Computed values

We ran OFR2 on Al₃Fe₅ (Im3̄m) and found that its magnetic moment per atom is 0.52 Bohr magnetons per atom. When NbTiN (P4/nmm) is calculated with PBEsol, the lowest Γ-point phonon frequency excluding acoustic modes (imaginary reported as negative) is 126.2 cm^-1. When GaInAsP (P4̄m2) is calculated with HISS, the volume per atom is 23.7 Å³ per atom. We ran SOGGA on Ga₂RhV₅ (P4̄m2) (remark: doubtful: it includes the strain energy of another functional's geometry) and found that its E_f is -0.39 eV/atom. When ZnPtMg₂ (P4/mmm) is calculated with TM (remark: doubtful), the ⟨vF⟩ is 10.35 10⁵ m/s. When AgAuIn4 (P4/mmm) is calculated with PBEsol, the incompressibility is 62 GPa. When In3AlP2As2 (P3m1) is calculated with HSE06, the volume per atom is 25.6 Å³ per atom. We ran LDA on Be₂HgSnTe₄ (P3m1) and found that its calculated electronic band gap is 0.00 eV. We ran SG4 on Ag₃Mg (I4/mmm) and found that its volume per atom is 17.0 Å³ per atom. As measured, Ag3Mg (Pm-3m) has a volume of 17.34 Å³/atom (diffraction). We ran vdW-DF3-opt1 on CuNa₄KO₂Se (P4/mmm) and found that its electron effective mass is 0.58 mₑ. We ran r2SCAN on AuCNS (R3m) (remark: without LO-TO splitting) and found that its maximum zone-center phonon frequency (no LO-TO splitting) is 2191 cm^-1. When YScTi (I4mm) is calculated with HSE06 (remark: doubtful: it includes the strain energy of another functional's geometry), the E_f is 0.23 eV/atom. We ran mBEEF on Mg₄CdS₂Se₃ (Imm2) and found that its volume per atom is 25.2 Å³ per atom. We ran rVV10 on TlTeH (P1̄) (ε_biax = +0.8% in the (100) plane) (remark: without LO-TO splitting) and found that its maximum zone-center phonon frequency (no LO-TO splitting) is 4203 cm^-1. When RuS₂ (P4₂/mnm) is calculated with r2SCAN, the density of states within about 0.2 eV of the Fermi energy is 0.364 states/eV per atom. We ran PBEsol on chalcopyrite GaAgS₂ (I4̄2d) (ε_[001] = -0.75%, uniaxial) and found that its ΔE vs. the undeformed cell is 0.132 meV per atom and its axial stress under uniaxial loading (tensile positive) is -0.268 GPa. We ran MS1 on SrMg4Ge3 (P4/mmm) and found that its E_f is -0.39 eV/atom. When In₃MgBa (I4̄m2) (under biaxial strain of +1% in the (001) plane, other dimensions fixed) is calculated with r2SCAN-L, the density of states within about 0.2 eV of the Fermi energy is 0.345 states/eV per atom and the mean biaxial stress (tension positive) is 0.828 GPa. We ran rVV10 on Bi₂Te₃ (C2/m) and found that its volume per atom is 36.9 Å³ per atom. Experimentally, Bi2Te3 (R-3m) has a volume of 33.95 Å³/atom (diffraction). When YScAl2N4 (P2/m) (+1.2% biaxial strain in the (001) plane) is calculated with r2SCAN, the lattice constant a is 5.416 Å, the unit cell dimension b is 3.161 Å, the unit-cell edge length c is 5.392 Å, the volumetric mass density is 4.664 g/cm³, the average distance from each atom to its closest neighbor is 2.160 Å and the minimum distance from N to its nearest neighbors is 2.098 Å. When HgCd₂Mg₃S₆ (C2/m) is calculated with HSE06 (remark: doubtful: it includes the strain energy of another functional's geometry), the energy relative to the composition-weighted average of MgHgS₂ and MgCdS₂ in their R3̄m forms is -1.903 meV per atom. We ran r2SCAN on V₃B₄ (Immm) (ε_[100] = -1%, uniaxial) (remark: without LO-TO splitting) and found that its maximum zone-center phonon frequency (no LO-TO splitting) is 914 cm^-1. We ran WC on perovskite NiLiH₃ and found that its density of states within about 0.2 eV of the Fermi energy is 0.140 states/eV per atom. When Hf2ZrC (C2/m) is calculated with HISS, the volume per atom is 18.6 Å³ per atom.